Simulation summary

HSE06 predicts that SnPtS4 (space group Imma, no. 74) has an atomic volume of 22.1 Å³/atom. HSE06 gives MnPtNi4 (space group Cmmm, no. 65) an E_f of -0.34 eV/atom. PET-MAD-S 1.6 (machine-learned potential) predicts that PtMoO4 (space group P-1, no. 2) has an isotropic shear modulus μ (Hill approximation) of 99.94 GPa, a Young's modulus E in the Hill approximation of 261.3 GPa, a max. Γ phonon freq. (computed cell) of 759.9 cm⁻¹, a configurational energy (P2/c ordering taken as zero) of -23.37 meV/atom, a ν_VRH of 0.307 and a longitudinal wave speed c_L in a polycrystal of 6.301 km/s. rev-vdW-DF2 gives CaNi2Sb2O4Se2 (space group I4/mmm, no. 139) ([110] axis strained by +2.4%, remaining dimensions unchanged) a calculated energy gap of 0.00 eV. PBEsol predicts that TaMnPt2 (space group I4/mmm, no. 139) has an E_f of -0.58 eV/atom. PET-OMat-S (machine-learned potential) predicts that MnTiO3 (space group Pnma) (remark: not the ground state) has an atomic volume of 10.6 Å³/atom. Experiment gives MnTiO3 (R-3) a volume of 10.89 Å³/atom (diffraction). B3LYP predicts that SrAu4Sn (space group F-43m, no. 216) has an atomic volume of 23.2 Å³/atom. r2SCAN gives MoRu5 (space group Cmmm, no. 65) (+1% isotropic strain within the (001) plane) a near-Fermi-level density of states (DOS, window half-width ≈ 0.2 eV) of 1.064 states/eV per atom, an energy difference ΔE with respect to the unstrained lattice of 3.561 meV/atom and a ⟨σ_∥⟩ (tension positive) of 4.258 GPa. PBEsol gives CrSnO2 (space group P63/mmc) (spins up-down-up-down) a net magnetization of 0.00 μ_B/atom. EAM (force field) predicts that CoCu4Al7 (space group Cmm2, no. 35) has a lowest zone-center optical phonon frequency (negative if imaginary) of -32.80 cm⁻¹. HSEsol predicts that Sb3Te4 (space group P63/m, no. 176) has a near-Fermi-level density of states (DOS, window half-width ≈ 0.4 eV) of 0.432 states/eV per atom. r2SCAN+rVV10 gives hcp Fe (space group P63/mmc, no. 194) an atomic volume of 9.8 Å³/atom. In the lab, Fe (Im-3m) shows a volume of 11.77 Å³/atom (300 K, diffraction).